Computed values

crystal; symmetry; case; method; remark; result; observed
pre-perovskite lead(II) titanate; I4/m; +2% uniaxial strain parallel to [110]; optB88-vdW; -; "energy relative to the unstrained cell 1.534 meV/atom; uniaxial stress, positive in tension 1.712 GPa"; -
In3 Na5 O4; Cm; -; MACE-MPA-0 (machine-learned potential); -; lowest optical phonon at the zone centre (negative if imaginary) -59.67 cm⁻¹; -
rutile-type iridium(IV) oxide; -; -; PBEsol; -; density of states within about 0.2 eV of the Fermi level 0.477 states/eV per atom; -
Cu2 Mg1 O3; P3m1; under 16 GPa; PBE; -; volume 10.8 Å³/atom; Cu2 Mg1 O3 (Pmmn) at ambient pressure: volume 9.94 Å³/atom (diffraction)
Ag3 Pt1; Pnnm; -; vdW-DF-cx; doubtful: it includes the strain energy of another functional's geometry; formation energy 0.02 eV/atom; -
ordered In0.5Ga0.5P; P-4m2; -; r2SCAN; -; formation energy -0.42 eV/atom; -
4H-germanium; -; -; Tersoff (force field); -; volume 22.6 Å³/atom; Ge (Fd-3m): volume 22.64 Å³/atom (298 K, diffraction)
rhombohedral KNbO3; R3m; started as R3m; PBE; -; computed band gap 2.21 eV; -
InP (indium monophosphide); -; +3% (001) biaxial strain; GFN1-xTB (tight binding); -; lowest optical phonon at the zone centre (negative if imaginary) 316.5 cm⁻¹; -
tetragonal tin(II) oxide; -; +1% (001) biaxial strain; vdW-DF; doubtful: it relaxed to a cell whose proportions differ from the given one's by over 8%; computed band gap 1.16 eV; unstrained SnO (P4/nmm): band gap 0.7 eV (indirect, approximate)
A15 Nb3Pt; Pm-3n; +2% uniaxial strain along [110]; PBE; -; density of states within about 0.2 eV of the Fermi level 1.214 states/eV per atom; -
ordered ReS1.5Se0.5; P3m1; -; PBE+D3(BJ); -; volume 17.4 Å³/atom; -
ZnSeO4 (zinc selenate); P2/c; -; PBEsol; doubtful: it includes the strain energy of another functional's geometry; formation energy -0.73 eV/atom; ZnSeO4 (phase not stated): formation enthalpy -674 kJ/mol
Al1 B3 Ga2 N6; P3m1; -; PET-OMat-S (machine-learned potential); -; lowest optical phonon at the zone centre (negative if imaginary) 103.9 cm⁻¹; -
4H-carborundum; -; -2.4% uniaxial strain parallel to [0001]; GFN1-xTB (tight binding); -; volume 11.1 Å³/atom; unstrained SiC (R3m): volume 10.36 Å³/atom (diffraction)
Co1 Fe1 Ge1 Si1; P2_1; -; PBE; -; "lattice constant a 4.544 Å; lattice constant b 4.544 Å; lattice constant c 4.573 Å; density 7.578 g/cm³; mean distance to the nearest neighbour 2.332 Å; β of the conventional cell 90.39 °"; -